Calculations on ordered Ba0.5Sr0.5ZrO3 (space group Amm2, orthorhombic) (-1% biaxial strain in the (001) plane) with DFT (LDA) yield a longest distance from Zr to its first shell of neighbours of 2.098 Å and a strain normal to the (001) plane of 0.835 %.
Calculations on NbYLi4N4 (space group P2/m, monoclinic) with PET-OMat-S (machine-learned potential) yield a bulk modulus of 118 GPa.
Calculations on CoIn2O4 (cobalt indate) (space group Fd-3m, cubic) with PBE+U yield a net moment of 0.00 μB/atom.
Calculations on SnHfS2Se2 (space group P3m1, trigonal) (+3% biaxial strain in the (0001) plane) with PBE+D3(BJ) yield an energy relative to the unstrained cell of 17.88 meV/atom and a mean in-plane stress, positive in tension of 3.856 GPa.
With DFT-PBE, we obtain for GeSc2SeTe3 (space group Imm2, orthorhombic) a volume of 28.3 Å³/atom.
With PBE+U, we obtain for Li4SbFe3O8 (space group C2/m, monoclinic) a lattice constant a of 10.48 Å, a lattice constant b of 6.079 Å, a lattice constant c of 6.029 Å and a β of the conventional cell of 123.4 °.
With DFT-r2SCAN, we obtain for a nanosheet of TiF3 (titanium trifluoride) (+1% biaxial strain in its plane) an ionization energy of 5.29 eV.
With DFT-PBE, we obtain for ZnCdBeTe3 (space group P3m1, trigonal) a volume of 29.3 Å³/atom.
With DFT-PBE, we obtain for cubic lanthanum ferrite a volume of 11.6 Å³/atom. Experimentally, LaFeO3 (Pnma) has a volume of 12.11 Å³/atom (diffraction).
Calculations on ordered AlAs0.875P0.125 (space group Pmm2, orthorhombic) with GFN1-xTB (tight binding) yield a lowest optical phonon at the zone centre (negative if imaginary) of 43.71 cm⁻¹.
Calculations on SiC2 (silicon dicarbide) (space group P-3m1, trigonal) with Tersoff (force field) yield a lowest optical phonon at the zone centre (negative if imaginary) of 270.0 cm⁻¹.
With HSE06@PBE, we obtain for CuAu-ordered Ga0.5Al0.5As (space group P-4m2, tetragonal) a calculated band gap of 1.58 eV.
Calculations on Ga4B2N3P3 (space group P3m1) with DFT (LDA) (remark: doubtful: it includes the strain energy of another functional's geometry) yield an energy of formation of -0.26 eV/atom.
Calculations on GaCsOSe (space group Pmm2, orthorhombic) with WC yield a density of states within about 0.2 eV of the Fermi level of 0.243 states/eV per atom and a mean Fermi velocity of 3.379 10⁵ m/s.
Calculations on ordered Cd0.5Hg0.5BeS2 (space group P3m1, trigonal) (+0.75% uniaxial strain along [0001]) with DFT-PBEsol (remark: without LO-TO splitting) yield a top optical phonon of 609 cm-1.
With SevenNet-0 (machine-learned potential), we obtain for CdRuPBi (space group R3m, rhombohedral) (remark: doubtful: it relaxed to a cell whose proportions differ from the given one's by over 8%) a volume of 22.8 Å³/atom.